Simulation summary

- Si2CGe (Cm), +3% uniaxial strain along [100]: DFT (PBE) cell parameter a 11.28 Å, unit-cell parameter b 3.109 Å, lattice parameter c 11.18 Å, D_calc 3.863 g/cm^3, mean nearest-neighbor separation 2.085 Å, minimum distance from Si to its nearest neighbors 1.902 Å
- NbMo₂ReS₈ (#187), ε_biax = +1.6% in the (0001) plane, all other strains zero: PBE+D3(BJ) mean nearest-neighbor separation 2.423 Å, minimum distance from S to its nearest neighbors 2.390 Å, longest center-to-vertex distance in the S coordination polyhedron 2.455 Å
- Si₇Ge₄Sn₃ (#8): DFT-LDA (remark: doubtful: it includes the strain energy of another functional's geometry) formation energy 0.09 eV atom⁻¹
- Sn₈S₇Se (#10): DFT (r2SCAN) cell volume per atom 24.8 Å³/atom
- Cu₄MgPb (#187), external pressure of 10 GPa: DFT (PBEsol) cell volume per atom 13.8 Å³/atom
- InGaAl₂O₆ (#146), (0001) in-plane biaxial strain of -0.8%: HSE06@PBE calculated Eg^dir 4.599 eV
- GeSi₃ (#10), (100) in-plane biaxial strain of -2.4%: GFN1-xTB (tight binding) (remark: without LO-TO splitting) highest optical phonon frequency at Γ 464 cm⁻¹ [measured: Si0.75Ge0.25 (diamond-type random alloy, Fd-3m): highest zone-centre phonon = 502 cm⁻¹ (film, 300 K, Raman scattering)]
- TiNb2TaC4 (P2/m), +1.6% biaxial strain in the (010) plane: DFT (r2SCAN) longest center-to-vertex distance in the Ta coordination polyhedron 2.244 Å, lattice strain perpendicular to the (010) planes -0.875 %
- InGaAl₂S₆ (#146): MACE-MPA-0+D3(BJ) (machine-learned potential) lowest zone-centre optic mode frequency (negative when imaginary) 90.97 cm⁻¹
- Al₄NPAs₂ (#8), (001) in-plane biaxial strain of +1.5%: HSE06@PBE (remark: doubtful: the gap is so narrow that the bands may be crossed or inverted) calculated Eg^dir 0.064 eV
- ScMgGe (P63/mmc): DFT (r2SCAN) density of states within about 0.2 eV of the Fermi energy 0.373 states/eV per atom
- Au₂CuSn (#99): DFT-LDA density of states within about 0.2 eV of the Fermi energy 0.280 states/eV per atom
- GeSiO₄ (#65), (001) in-plane biaxial strain of +0.8%: HSE06@PBE calculated Eg^dir 4.531 eV
- YGa3Al4N8 (Pm): PET-MAD-S 1.6 (machine-learned potential) lowest zone-centre optic mode frequency (negative when imaginary) 94.52 cm⁻¹
- Mo₂Ni₃P (#194), (10-10) in-plane biaxial strain of -0.75%: DFT (PBEsol) lattice parameter c 7.260 Å, D_calc 9.556 g/cm^3, mean nearest-neighbor separation 2.396 Å, minimum distance from P to its nearest neighbors 2.270 Å, longest center-to-vertex distance in the P coordination polyhedron 2.278 Å, lattice strain perpendicular to the (10-10) planes 0.699 % [measured: unstrained Mo2Ni3P (MgZn2 type, P63/mmc): a = 4.688, c = 7.601 Å (X-ray diffraction), density = 9.15 g/cm³ (X-ray density, X-ray diffraction)]
- Ge₂SnN₄ (#6): DFT (PBEsol) calculated bandgap 1.11 eV
- TaC (#156), external pressure of 4 GPa: DFT (PBEsol) cell volume per atom 13.5 Å³/atom [measured: TaC (Fm-3m) at ambient pressure: volume = 11.04 Å³/atom (diffraction)]
- CdTe, (001) in-plane biaxial strain of -1%: DFT (r2SCAN) calculated bandgap 1.17 eV [measured: unstrained CdTe (sphalerite, F-43m): band gap = 1.5 eV (at Γ)]
- Pd₄Au₃Ag₂In₃ (#164): DFT (r2SCAN) cell parameter a 4.598 Å, lattice parameter c 11.34 Å, D_calc 12.61 g/cm^3, mean nearest-neighbor separation 2.769 Å
- cubic LaTiO₃ (#221): revPBE cell volume per atom 12.6 Å³/atom [measured: volume = 12.05 Å³/atom (diffraction)]
- Al₃P₂As (#119): GFN1-xTB (tight binding) G_VRH 34.80 GPa, polycrystalline Young's modulus (Hill) 89.41 GPa, C11 123.9 GPa, C12 29.94 GPa, C13 53.91 GPa, C33 98.98 GPa
- SrPbTi₂O₆ (#123), external pressure of 12 GPa: DFT (r2SCAN) (remark: doubtful) electron band mass 0.64 mₑ
- AgIn2Sn2 (I4mm): PW91 calculated bandgap 0.00 eV
- CoAl (#166), (0001) in-plane biaxial strain of +0.5%: DFT-LDA net magnetization 0.61 μB per atom
- Bi₂Te₃, isolated sheet: DFT (r2SCAN) electron affinity 4.42 eV
- Hg₄Zn₄S₇Se (#156): Stillinger-Weber (force field) C44 24.88 GPa
- W₂Zr₂S₅Se₃ (#156): PBE+D3(BJ) (remark: doubtful) lattice parameter c 24.53 Å
- Y₂GaAlN₄ (#8): HSE06@PBE calculated bandgap 2.41 eV
- In₅AlN₆ (#156): AM05 (remark: doubtful: the gap is so narrow that the bands may be crossed or inverted) calculated Eg^dir 0.068 eV
- AlPO₄ (#82), +1.2% [110] uniaxial strain: MACE-MPA-0 (machine-learned potential) cell volume per atom 16.5 Å³/atom [measured: unstrained AlPO4 (P3121): volume = 12.86 Å³/atom (diffraction)]
- CaCl₂ (#136): DFT-LDA mh* (harmonic average over directions) 2.047 mₑ
- Cd₃Hg₃Zn₂Se₈ (#35): DFT (PBEsol) cell parameter a 8.466 Å, unit-cell parameter b 8.467 Å, lattice parameter c 11.97 Å, D_calc 6.587 g/cm^3, mean nearest-neighbor separation 2.526 Å